Calculated properties

When unstrained In2Pt (Fm-3m) is measured, the volume is 21.37 Å³/atom (diffraction). PBE predicts that damiaoite (In2Pt) ((001) biaxial strain, ε = -1%) has a volume of 22.3 Å3/atom.
PBE predicts that VNb3Ti2N6 (space group Cm) ((001) biaxial strain, ε = -2%) has a volume of 9.9 Å3/atom.
Experimentally, MnB4 (C2/m) has a volume of 7.33 Å³/atom (diffraction). LDA predicts that MnB4 (space group Immm) (spins alternating (001) planes) has a volume of 7.0 Å3/atom.
Experimentally, unstrained CaSb2O6 (P-31m) has a volume of 13.27 Å³/atom (294 K, diffraction). CHGNet 0.3.0 (machine-learned potential) gives PbSb2O6-type CaSb2O6 (space group P-31m) ((10-10) biaxial strain, ε = +2.4%) a volume of 14.2 Å3/atom.
PET-MAD-S 1.6 (machine-learned potential) predicts that ZnCdSi (space group P-6m2) has a volume of 18.8 Å3/atom.
Experimentally, SnO2 (P42/mnm) has a volume of 11.92 Å³/atom (diffraction). PBE predicts that alpha-PbO2-type SnO2 (space group Pbcn) has a volume of 12.3 Å3/atom.
PBE predicts that Sn2CuAgNi4 (space group R-3m) (+0.8% [1-100] uniaxial strain) has a volume of 14.2 Å3/atom.
rigid-ion Morse (force field) gives ZnMg3O4 (space group P4/mmm) (-1.5% [001] uniaxial strain) a volume of 9.3 Å3/atom.
r2SCAN predicts that Si5C7 (space group Cm) ((010) biaxial strain, ε = -0.5%) has a volume of 10.4 Å3/atom.
PBEsol predicts that PdPtCo2Si2 (space group P-4m2) (+3% [001] uniaxial strain) has a volume of 13.7 Å3/atom.
rigid-ion Morse (force field) gives GeSi2O6 (space group C2) a volume of 13.7 Å3/atom.
PBEsol predicts that NbTi5N6 (space group P-3m1) has a volume of 9.5 Å3/atom.